compound & space group & theory & volume [Å³ per atom] & experiment \\
\hline
Cr$_3$Na$_2$O$_8$Si$_2$ & P4 & r2SCAN+U & 12.2 & - \\
CdI2-type VCl2 & P-3m1 & r2SCAN & 22.4 & - \\
BiPtSe & P$\bar{3}$m1 & r2SCAN+rVV10 & 25.8 & - \\
B2 thallium(I) bromide & - & vdW-DF-cx & 30.4 & volume = 31.52 Å³/atom (diffraction) \\